DFT results

* monoclinic lutetium copper zirconium nitride Lu5Cu4Zr10N20 (space group C2/m): r2SCAN meta-GGA volume 13.6 Å³ per atom
* trigonal Tl2Ca(CN2)2 (space group P-3m1): r2SCAN+rVV10 volume 17.6 Å³ per atom
* tetragonal Hf2ZrTi2Os5Ir5Al5 (space group P4mm): r2SCAN meta-GGA volume 14.8 Å³ per atom
* orthorhombic YThRu2 intermetallic (space group Amm2): r2SCAN meta-GGA volume 21.6 Å³ per atom
* orthorhombic La3Co4Si3BI (space group Imm2): r2SCAN meta-GGA volume 19.5 Å³ per atom
* ThPtPb (space group F-43m): r2SCAN+rVV10 volume 26.6 Å³ per atom
* cubic Na2CuSbTe3 (space group P213): r2SCAN+rVV10 volume 30.0 Å³ per atom
* orthorhombic CdSiP2 (space group Pca21): r2SCAN meta-GGA volume 21.2 Å³ per atom
* monoclinic mercury titanium oxide HgTiO3 (space group C2/m): HSEsol volume 12.8 Å³ per atom
* orthorhombic Cs4B5C25 (space group Amm2): r2SCAN meta-GGA volume 14.9 Å³ per atom
* tetragonal scandium iron silicide Sc2Fe3Si5 (space group P4/mnc): r2SCAN meta-GGA volume 13.3 Å³ per atom
* (VO)2(SO4)2·H2O (space group P-1): r2SCAN+U+rVV10 volume 12.1 Å³ per atom
* hexagonal Sc4Fe3Co5 intermetallic (space group P-6m2): r2SCAN meta-GGA volume 14.2 Å³ per atom
* orthorhombic HfTeO4 (space group Pna21): r2SCAN meta-GGA volume 13.3 Å³ per atom
* orthorhombic Cs2MgAu9 intermetallic (space group Pmm2): DFT (PBEsol) volume 22.3 Å³ per atom
* orthorhombic terbium erbium bromide TbErBr3 (space group Pbam): r2SCAN+rVV10 volume 34.0 Å³ per atom
* TlYTeSe (space group R3m): r2SCAN+rVV10 volume 31.4 Å³ per atom
* trigonal Nb8C4Cl7 (space group P3m1): r2SCAN+rVV10 volume 17.3 Å³ per atom
* trigonal Ba2(BO3)Br (space group P-3m1): r2SCAN+rVV10 volume 20.6 Å³ per atom
* orthorhombic indium tantalum selenide InTaSe3 (space group Pnma): r2SCAN meta-GGA volume 26.5 Å³ per atom
* orthorhombic Li6O2Te (space group Pnma): r2SCAN meta-GGA volume 12.8 Å³ per atom
* triclinic TlMn3Al7SnTe16 (space group P1): HSE06 hybrid DFT volume 33.5 Å³ per atom
* RbHgF3 (space group Pnma): r2SCAN+rVV10 volume 17.9 Å³ per atom [experimental value: RbHgF3 (Pm-3m): volume = 17.86 Å³/atom (diffraction)]
* orthorhombic potassium copper tin telluride KCuSnTe2 (space group Pnma): r2SCAN+rVV10 volume 31.7 Å³ per atom
* Tl4Au6Se5 (space group P31m): r2SCAN+rVV10 volume 27.4 Å³ per atom
* NaCu3Pt4O12 (space group Im-3): r2SCAN meta-GGA volume 10.4 Å³ per atom
* tetragonal Ti3W2NiCu3 intermetallic (space group I4mm): r2SCAN meta-GGA volume 13.9 Å³ per atom
* orthorhombic Rb6Cu3MnTa2Se4S8 (space group Fddd): r2SCAN meta-GGA volume 29.1 Å³ per atom
* Ag47S24I (space group P2/m): r2SCANh volume 21.1 Å³ per atom
* hexagonal RbZr4O2N3 (space group P63/mmc): r2SCAN meta-GGA volume 13.3 Å³ per atom
* orthorhombic Li4Ba2SrBi4 intermetallic (space group Immm): r2SCAN+rVV10 volume 28.9 Å³ per atom
* rhombohedral magnesium aluminum selenide MgAl2Se4 (space group R-3m): HSE06+D3 volume 22.9 Å³ per atom